How well do first-principles methods describe La5Sn3I (P63/mcm)?

Lattice constant c
- measured: 6.987 Å (diffraction)
- calculated, DFT-r2SCAN: 7.154 Å

Lattice constant a
- measured: 9.673 Å
- calculated, DFT-r2SCAN: 9.789 Å

Volume
- measured: 31.45 Å³/atom (diffraction)
- calculated, DFT-PBE: 32.91 Å³/atom
- calculated, DFT-r2SCAN: 32.99 Å³/atom
- calculated, DFT-PBEsol: 31.26 Å³/atom
- calculated, MACE-MPA-0 (machine-learned potential): 33.04 Å³/atom